First-principles data

MACE-MPA-0 (machine-learned potential) predicts that orthorhombic TaMo₂Si₆ (C222, No. 21) has a bulk modulus B_0 of 265 GPa.

PET-OMat-S (machine-learned potential) predicts that rhombohedral RbMoF₆ (R3̄, No. 148) has a V/N of 17.6 Å^3/atom.

RS-DDH+SOC predicts that Ruddlesden-Popper Ba₂ZrO₄ (I4/mmm, No. 139) (ε_biax = -4.5% in the (001) plane) has a theoretical band-gap energy of 5.41 eV.

HSE06 hybrid DFT predicts that monoclinic BaSr₂Mg₂O₅ (C2/m, No. 12) (remark: without LO-TO splitting) has a highest optical phonon frequency at Γ of 497 cm-1.

r2SCAN+SOC gives orthorhombic MgHg₂S₃ (Immm, No. 71) (remark: doubtful: it includes the strain energy of another functional's geometry) an E_f of -0.58 eV atom⁻¹.

DFT (PBEsol) gives AgCuHgSiTe4 (I-4) (remark: without LO-TO splitting) a highest optical phonon frequency at Γ of 340 cm-1.

PET-OMat-S (machine-learned potential) predicts that cubic IrCu₂Al (F4̄3m, No. 216) has a lowest zone-center optical phonon frequency (negative if imaginary) of 139.3 cm-1.

PET-OMAD-S (machine-learned potential) predicts that orthorhombic indium(III) arsenate (Cmcm, No. 63) has a θ_D from elastic constants of 388.8 K.

r2SCAN meta-GGA gives V3W2 (R-3m) (remark: without LO-TO splitting) a highest optical phonon frequency at Γ of 284 cm-1.

HSE06 hybrid DFT gives cubic cadmium gallate (Fd3̄m, No. 227) (at the lattice parameters of ZnGa₂O₄) a lowest zone-center optical phonon frequency (negative if imaginary) of 138.3 cm-1.

r2SCAN meta-GGA gives monoclinic PbSnSSe (P2/m, No. 10) an E_f of -0.53 eV atom⁻¹.

optB88-vdW gives rhombohedral LaHI₂ (R3m, No. 160) (remark: without LO-TO splitting) a highest optical phonon frequency at Γ of 878 cm-1.

HSE06 hybrid DFT gives tetragonal CsNaSe (P4/nmm, No. 129) a theoretical minimum vertical band gap of 3.122 eV.

r2SCAN meta-GGA gives SrZrF6 (P312) a crystal density of 3.337 g/cm^3, an average nearest-neighbor distance of 2.068 Å, a unit-cell edge length a of 5.586 Å, a unit cell dimension c of 5.391 Å and an avg. NN distance at the Zr site (6 neighbors) of 2.017 Å.

MS2 predicts that Ni3Cu (P4/mmm) has a net spin moment of 0.47 Bohr magnetons per atom.

DFT-LDA predicts that trigonal VWS₃Se (P3m1, No. 156) (at the lattice parameters of TaWS₃Se) has a DOS within ~0.2 eV of E_F of 0.447 states/eV per atom, a spin polarisation of the electronic states near the Fermi level of -19.30 % and a max. atomic spin moment m_s of 0.462 μ_B.

r2SCAN meta-GGA gives rhombohedral Mo₂AuC (R3̄m, No. 166) a crystal density of 11.92 g/cm^3, an average nearest-neighbor distance of 2.295 Å, a unit-cell edge length a of 3.094 Å, a unit cell dimension c of 20.22 Å and an avg. NN distance at the Mo site (3 neighbors) of 2.097 Å.

r2SCAN meta-GGA predicts that BaSiN2 (I-42d) (+2.4% biaxial strain in the (110) plane) has an ε_⊥ (normal to the (110) plane) of -2.822 %.

rVV10 predicts that hexagonal RbKHgP (P6₃mc, No. 186) has an E_f of -0.18 eV atom⁻¹.

GW (G0W0@r2SCAN) predicts that trigonal AlB₂N₃ (P3m1, No. 156) (ε_biax = +2% in the (112̄0) plane) has a theoretical minimum vertical band gap of 5.856 eV.

SCAN+rVV10 gives tetragonal YAgTe₂ (P4̄2₁m, No. 113) an E_f of -1.03 eV atom⁻¹.

vdW-DF gives trigonal SrMg₅Sb₄ (P3̄m1, No. 164) a V/N of 30.0 Å^3/atom.

DFT (PBEsol) gives tetragonal WNi₆Zn (P4/mmm, No. 123) (ε_biax = -1% in the (001) plane) (remark: without LO-TO splitting) a highest optical phonon frequency at Γ of 289 cm-1.

r2SCAN-L gives GaIn3PAs3 (Pmm2) a V/N of 26.4 Å^3/atom.

r2SCAN meta-GGA predicts that hexagonal V₄AuCuC₂ (P6̄m2, No. 187) has an intrinsic resistivity at 300 K of 35.3 uOhm cm.

TM gives rhombohedral Lu₂IrNi₃ (R3̄m, No. 166) (remark: doubtful: it includes the strain energy of another functional's geometry) an E_f of -0.57 eV atom⁻¹.

PET-OMat-S (machine-learned potential) gives MgRuIrGa (F-43m) a speed of sound (longitudinal, polycrystalline) of 4.973 km s⁻¹, a polycrystalline transverse sound velocity of 2.600 km s⁻¹ and a θ_D from elastic constants of 355.6 K.

r2SCAN meta-GGA gives hexagonal ditungsten nitride (P6₃/mmc, No. 194) a DOS within ~0.2 eV of E_F of 0.572 states/eV per atom.

r2SCAN meta-GGA gives tetragonal WRh (P4/mmm, No. 123) a DOS within ~0.2 eV of E_F of 0.458 states/eV per atom, a Fermi-surface average of v_F of 7.555 10⁵ m/s, a G_H of 164.1 GPa, a polycrystalline Young's modulus (Hill) of 419.9 GPa, a c11 of 640.6 GPa and a c12 of 103.8 GPa.

PET-OMat-S (machine-learned potential) predicts that trigonal ordered Zr₀.₅Ti₀.₅N (P3̄m1, No. 164) has a V/N of 10.9 Å^3/atom.

DFT (PBEsol) gives orthorhombic dicobalt carbide (Pnnm, No. 58) (uniaxial strain ∥ [100]: +2.4%) a V/N of 8.8 Å^3/atom. Experimentally, unstrained Co2C (Pnnm) has a volume of 9.38 Å³/atom (diffraction).

DFT (PBEsol) predicts that GaIn3As4 (P2/m) (at 6 GPa) (remark: without LO-TO splitting) has a highest optical phonon frequency at Γ of 218 cm-1.